r2SCAN run on Rb6Te2SeS (space group P3) (remark: without LO-TO splitting) finished: highest optical phonon frequency at Γ = 361 cm-1
r2SCAN run on ramsdellite TiO2, at 5 GPa finished: theoretical VBM–CBM gap = 3.05 eV [measured: TiO2 (phase not stated) at ambient pressure: band gap 3.2 eV (pure)]
HSE06 run on AgSrAsO4 (space group Cmcm) finished: theoretical VBM–CBM gap = 3.18 eV
EAM (force field) run on CuAu3 (space group Cmmm) finished: cell volume per atom = 15.8 Å³/atom [measured: CuAu3 (Pm-3m): volume 15.76 Å³/atom (diffraction)]
r2SCAN+rVV10 run on Ga2SeTe2 (space group R-3m) (remark: doubtful: it relaxed to a cell whose proportions differ from the given one's by over 8%) finished: frequency of the lowest Γ-point optical mode (negative values denote imaginary frequencies) = -102.4 cm-1
r2SCAN run on SrTlBr3 (space group R3c) finished: direction-averaged optical dielectric constant = 3.188, zero-frequency electronic refractive index (directional average) = 1.786, optical anisotropy Δn (ne − no) = -0.031
r2SCAN run on Ru3ZrO8 (space group Immm), on the lattice of TiRu3O8 finished: density of states within about 0.4 eV of the Fermi energy = 0.587 states/eV per atom
SevenNet-0 (machine-learned potential) run on Cu3Li (space group Pm-3m), +3.6% shear strain between [110] and [001] finished: frequency of the lowest Γ-point optical mode (negative values denote imaginary frequencies) = 163.7 cm-1
optB88-vdW run on Rh5Ti (space group Cmmm), +2% uniaxial strain along [001] finished: theoretical VBM–CBM gap = 0.00 eV
rigid-ion Morse (force field) run on Sr4SiGeO8 (space group F222), +1.5% shear strain between [100] and [001] finished: frequency of the lowest Γ-point optical mode (negative values denote imaginary frequencies) = 50.63 cm-1
r2SCAN run on BaN6 (space group Fddd) finished: formation energy per atom = -0.23 eV per atom [measured: BaN6 (P21/m): formation enthalpy -22.3 kJ/mol (298.15 K)]
r2SCAN run on stannite HgCu2GeTe4 finished: frequency of the lowest Γ-point optical mode (negative values denote imaginary frequencies) = 36.29 cm-1
PBEsol run on RhHfBaP2 (space group F222) finished: density of states within about 0.4 eV of the Fermi energy = 0.410 states/eV per atom, highest Gamma-point phonon wavenumber of the calculated cell = 350.4 cm-1
r2SCAN run on MgHg2Zn2Te5 (space group R3m), on the lattice of CdHg2Zn2Te5 finished: theoretical VBM–CBM gap = 0.62 eV
HSE06 run on BaMgInSn2 (space group I-4m2) finished: density of states within about 0.2 eV of the Fermi energy = 0.338 states/eV per atom, Voigt–Reuss–Hill shear modulus = 13.55 GPa, VRH-averaged elastic modulus E = 36.40 GPa, elastic modulus C11 = 63.34 GPa, elastic modulus C12 = 19.75 GPa, elastic modulus C13 = 30.88 GPa
evGW0@r2SCAN run on Na4AgI5 (space group Immm) finished: theoretical VBM–CBM gap = 4.34 eV